At the linear response in PBEsol level, AuSb (space group #225) shows a total EPC strength of 0.79. According to r2SCAN+rVV10, BaAuGe (space group #194) (remark: the magnetic order is undecided) has a net magnetization of 0.05 Bohr magnetons per atom. According to HSE06, SrCO3 (space group R3m) has a computed bandgap energy of 6.41 eV. At the r2SCAN level, MgS (space group #156) (remark: without LO-TO splitting) shows a top zone-centre optical mode of 422 cm-1. Experimentally, MgS (Fm-3m) has a highest zone-centre phonon of 240 cm⁻¹ (infrared spectroscopy). At the r2SCAN level, LiCoSi4 (space group #140) shows a net magnetization of 0.00 Bohr magnetons per atom. At the r2SCAN level, Rb2GeCl6 (space group #186) shows a net magnetization of 0.00 Bohr magnetons per atom. According to r2SCAN+rVV10, AlB2-type YB2 (space group P6/mmm) has a plasma frequency anisotropy ωp,mid/ωp,max along the principal axes of 1. According to PBEsol, from the optical spectrum, Mg3Zn5B (space group P-62m) (wavelength: 633, thickness: 10) has an intraband plasma energy ħω_p of 6.08 eV. According to r2SCAN+rVV10, NaI (space group R-3m) has a calculated density of 3.80 g/cm^3, a signed distance to the hull of all other phases (positive above) of 9 meV atom⁻¹ and a crystal binding energy relative to isolated atoms of 2.76 eV/atom. Experimentally, NaI (Fm-3m) has a density of 3.67 g/cm³. Experimentally, NaI (NaCl structure, Fm-3m) has a cohesive energy of 2.5 eV per atom. According to r2SCAN+rVV10, Cs2KSb (space group #194) has a net magnetization of 0.00 Bohr magnetons per atom. According to r2SCAN, from the optical spectrum, BaPt2 (space group #227) has an intraband plasma energy ħω_p of 3.37 eV. At the r2SCAN+rVV10 level, SrIrH7 (space group #11) shows an enthalpy of formation of -0.45 eV/atom. According to r2SCAN, Rb3RhH6 (space group #164) has a Raman scattering efficiency of the strongest peak in the 1800–2800 cm⁻¹ range of 31.7 10⁻⁹ per cm and steradian. At the DD-r2SCANH with spin-orbit coupling level, Ag2HgI4 (space group #111) shows a DD-r2SCANH minimum direct gap minus fundamental gap of 0.00 eV. At the HSE06 level, In2AsP3O12 (space group P63) shows a computed bandgap energy of 5.38 eV. At the r2SCAN level, MgSnO3 (space group Pna21) shows an enthalpy of formation of -2.28 eV/atom.